Calculated properties

PBEsol run on CNb2Si2Y2 (C2/m) finished: density of electronic states g(E) within roughly 0.2 eV on either side of the Fermi level = 0.689 states/eV per atom
r2SCAN0 run on Ta2S5 (C2/c) finished: calculated direct band gap = 1.888 eV
HSE06 run on monoclinic barium bismuthate (C2/m), at 3 GPa finished: length of lattice vector a = 10.52 Å, unit-cell edge length b = 6.083 Å, c = 6.145 Å, density = 8.165 g/cm3, average nearest-neighbor distance ⟨d_NN⟩ = 2.227 Å, shortest Bi nearest-neighbour distance = 2.095 Å [experiment: BaBiO3 (monoclinic distorted perovskite, C2/m): a = 6.182, b = 6.136, c = 8.663 Å (ceramic, 300 K, X-ray powder diffraction, on the paper's own axes); BaBiO3 (orthorhombic) at ambient pressure: density 7.88 g/cm³]
MACE-MPA-0 (machine-learned potential) run on HfP4Sr2Zr (P-1) finished: volume per atom = 23.0 Å3/atom
LDA run on silicon diselenide (SiSe2) (P-3m1), +2.25% biaxial strain parallel to (0001), zero out-of-plane strain finished: hole effective mass (harmonic mean over directions) = 0.819 m_e, strain energy E_s = 12.64 meV atom⁻¹, mean biaxial stress (tension positive) = 4.198 GPa
r2SCAN+D3(BJ) run on MoSSe3W (P21/m) (remark: doubtful) finished: electron effective mass = 0.84 m_e
SCAN0 run on Mg3Se5TeZn3 (P3m1), same cell size and shape as Cd3Zn3Se5Te finished: calculated band gap E_g = 2.55 eV
r2SCAN+rVV10 run on Hf4S4Se6Sn (P3m1), +3% axial strain along [1-100] at fixed cross-section finished: average nearest-neighbor distance ⟨d_NN⟩ = 2.620 Å, shortest Hf nearest-neighbour distance = 2.551 Å, longest Hf bond length in the first coordination shell = 2.704 Å
MACE-MPA-0 (machine-learned potential) run on BrCl6CsCuK (P42/mmc) finished: volume per atom = 32.0 Å3/atom
rev-vdW-DF2 run on Mo2S4Te2V (P3m1), same cell size and shape as WMo2S4Te2 finished: calculated band gap E_g = 0.00 eV
PET-OMAD-S (machine-learned potential) run on Cd3Zn2Te5 (Cm), -0.8% biaxial strain in the (100) plane finished: volume per atom = 31.3 Å3/atom
EAM (force field) run on CoPt2Ni5 (I4/mmm), -1.5% uniaxial strain along [001] finished: volume per atom = 11.6 Å3/atom
AM05 run on Ni7Ta (I4/mmm) finished: density of electronic states g(E) within roughly 0.2 eV on either side of the Fermi level = 1.268 states/eV per atom
mBJ run on Ca5O15Sb3Ta (P3m1) finished: calculated direct band gap = 2.933 eV
MACE-MPA-0 (machine-learned potential) run on AgIr4Ta3 (P4/mmm) finished: ΔH_f = -0.38 eV per atom
PBEsol run on Al3Fe9O2 (P-3m1) finished: total magnetic moment per atom = 1.11 Bohr magnetons per atom
r²SCAN run on AgAu2CuIn2 (P3m1), on the lattice of NiAu2CuIn2 finished: density of electronic states g(E) within roughly 0.2 eV on either side of the Fermi level = 0.212 states/eV per atom
rVV10 run on γ-glycine (C2H5NO2) (P31), at 2 GPa finished: volume per atom = 7.3 Å3/atom [experiment: C2H5NO2 (P31) at ambient pressure: volume 7.84 Å³/atom (295 K, diffraction)]
r²SCAN run on MgPd3 (Pmmn), at 12 GPa finished: longest Pd bond length in the first coordination shell = 2.767 Å, volume strain ε_V = -6.792 %
HSE06 run on GaIr3La2Si4 (P-4m2), at 1.5 GPa finished: calculated band gap E_g = 0.00 eV
MACE-MPA-0 (machine-learned potential) run on BaGe3O4 (P-62c) (remark: without LO-TO splitting) finished: highest-frequency Γ mode without LO–TO splitting = 618 cm-1
r2SCAN+D3(BJ) run on C12H6Se6 (C2/c), at 6 GPa (remark: without LO-TO splitting) finished: highest-frequency Γ mode without LO–TO splitting = 3262 cm-1
r²SCAN run on CaNiO2 (P4/mmm) finished: hole effective mass (harmonic mean over directions) = 1.628 m_e, largest single-site spin moment (m_max) = 1.616 μ_B
PBEsol run on CuV2 (Fmmm), under biaxial strain of +0.8% in the (001) plane finished: volume per atom = 12.5 Å3/atom
r2SCAN+D3(BJ) run on C2H7N3O2 (P-1), at 4 GPa (remark: doubtful: two programs disagree under rVV10) finished: c = 8.179 Å [experiment: C2H7N3O2 (P-1): a = 4.345, b = 6.295, c = 8.543 Å (single crystal, 293 K, single-crystal X-ray diffraction, on the paper's own axes)]
PBEsol run on TaNbBi2P2 (Pm) finished: mean radius of the first coordination shell around the bismuth site = 3.224 Å
HSE06 run on SbSc5Te4 (Immm) finished: volume per atom = 25.1 Å3/atom
LAK run on M'-yttrium tantalate finished: calculated direct band gap = 5.130 eV [experiment: YTaO4 (C2/c): optical gap 5.0 eV (single crystal, absorption edge from Tauc plots of polarized transmittance)]
r2SCAN+SOC run on Au2NiSn (R3m), under +5.4% shear between [1-100] and [0001] finished: density of electronic states g(E) within roughly 0.2 eV on either side of the Fermi level = 0.529 states/eV per atom, average v_F = 6.371 10⁵ m/s
HSE06@PBE run on BaO6SrZr2 (Amm2) finished: calculated band gap E_g = 5.15 eV
optB86b-vdW run on post-perovskite magnesium metagermanate finished: optical absorption threshold at 10 per micron = 4.594 eV, reflectivity at 589 nm = 11.63 %, real refractive index (589 nm) = 2.035, Im(ñ) at 589 nm = 0.000, real refractive index (193 nm) = 2.286, Im(ñ) at 193 nm = 0.322 [experiment: MgGeO3 (phase not stated): refractive index 1.755 (at 589 nm, middle principal value)]
BEEF-vdW run on In6GaAs6Sb (R3m) finished: volume per atom = 30.4 Å3/atom